DFT results

ordered Ga0.5Al0.5Sb0.75As0.25 (No. 6) by PET-OMAD-S (machine-learned potential) => longitudinal wave speed cL in a polycrystal 4.348 km/s, vt (polycrystal) 2.464 km/s, θD from the mean sound velocity 271.3 K
Ni2Cu3 intermetallic (No. 12) by MACE-MPA-0 (machine-learned potential) => volume per atom 11.5 A^3/atom
hafnium tin oxide HfSnO4 (No. 65) by PBE => formation enthalpy -2.50 eV per atom
bulk Janus 3R-MoSSe, two-dimensional crystal, 2-layer slab by SCAN => calculated band gap Eg 0.97 eV [expt.: MoSSe (P3m1): optical gap = 1.78 eV (film, 1 layer, 0 K, photoluminescence of the neutral exciton)]
manganese chloride MnCl3 (No. 153), two-dimensional crystal, 1 monolayer by LDA (remark: not the ground state) => largest single-site spin moment (m_max) 3.938 μ_B
Zn2SiO4 (No. 55) by PBEsol => CBM effective mass 0.28 m_e
TiWAl6 intermetallic (No. 12), (010) facet, 5.7 Å slab by PBE => surface formation energy 1.83 J m⁻²
tetragonal WBaO4 (001) surface, 12.9 Å slab by PW91 (remark: doubtful: it includes the strain energy of another functional's geometry) => surface formation energy 0.35 J m⁻²
Al2PbGeI2 (P3m1) by SCAN => density of states within about 0.2 eV of the Fermi energy 0.267 states/eV per atom
PtIrGeSi (100) surface (No. 31), 3.6 Å slab by PW91 => workfunction 4.73 eV
ordered Mg0.25Cd0.75O (No. 221) by PBEsol => formation enthalpy -1.43 eV per atom
Hf5C4N (No. 166), neutral O interstitial, periodic cell with 30 atoms by PBEsol => density of states within about 0.4 eV of the Fermi energy 0.173 states/eV per atom
FeB-type TiSi (100) surface, 9.8 Å slab by r2SCAN => workfunction 2.91 eV
ordered Ga0.4Al0.6P0.4As0.6 (100) surface (No. 44), 7.9 Å slab by PBEsol => ionization potential (IP) 5.30 eV
high quartz (SiO2) by rigid-ion Morse (force field) => volume per atom 13.8 A^3/atom [expt.: volume = 13.23 Å³/atom (diffraction)]
TiW (Cmmm), (010) surface, 9.0 Å film by WC => density of states within about 0.2 eV of the Fermi energy 1.419 states/eV per atom
L11 CuPt (No. 166) by PBE => volume per atom 14.0 A^3/atom
MoW2TeS2Se3, two-dimensional crystal by PBE (remark: doubtful) => ionization potential (IP) 5.37 eV
ordered SnS0.5Se1.5 (No. 11), two-dimensional crystal, 1 monolayer by RPBE+D3 => ionization potential (IP) 5.78 eV
rock-salt ScP (Fm-3m) by MACE-MPA-0 (machine-learned potential) => volume per atom 18.7 A^3/atom [expt.: volume = 18.74 Å³/atom (diffraction)]
Ta4N4SeS3 (I4mm) by PBEsol => formation enthalpy -0.95 eV per atom
chalcopyrite InCuSe2 (No. 122), neutral antisite In on the Cu sublattice, relative to the pure elements, supercell of 32 atoms by PET-MAD-S 1.6 (machine-learned potential) => defect formation enthalpy ΔHf 0.85 eV
InGa2Al2As5 (R3m), (11-20) surface, 4.1 Å film by r2SCAN => ionization potential (IP) 5.62 eV
ordered Ta0.5Nb0.5WO4 (010) surface (No. 35), 3.5 Å slab by PBE => workfunction 5.13 eV
ordered W0.5Mo0.5O3 (No. 99), substitutional Ta impurity at the W site, on 1 of 4 sublattice sites by AM05+U => calculated widest gap in the density of states around EF 0.657 eV, calculated E_gap (HOMO-LUMO) 0.000 eV
ordered In0.25Ga0.25Al0.5P (11-20) surface (No. 160), 3.9 Å slab by HSE06+D3(BJ) => EA 3.50 eV
ordered Sn0.25Si0.625Ge0.125 (No. 156) by PBEsol => density of states within about 0.4 eV of the Fermi energy 0.077 states/eV per atom
cesium tantalum telluride CsTaTe3 (No. 194) by PET-OMat-S (machine-learned potential) => volume per atom 38.9 A^3/atom
NbMoCo4 intermetallic (No. 216), substitutional Sc impurity at the Nb site, on 1 of 4 sublattice sites by PBEsol => a-axis lattice constant 6.594 angstrom, ⟨d⟩ from the doped site to its 16 NNs 2.793 angstrom, volumetric strain based on volume per atom 0.579 %
MgCdAl2In2S8 (Imm2) by r2SCAN => volume per atom 21.0 A^3/atom
iron silicide FeSi (No. 194) by PBE => formation enthalpy -0.32 eV per atom [expt.: FeSi (FeSi type, P213): formation enthalpy = -19.2 kcal/mol]
rock salt PbS (001) surface (No. 225), 11.7 Å slab by HSE06 => calculated minimum direct energy gap 1.647 eV [expt.: bulk PbS (rocksalt, Fm-3m): smallest direct gap = 0.41 eV (300 K, direct)]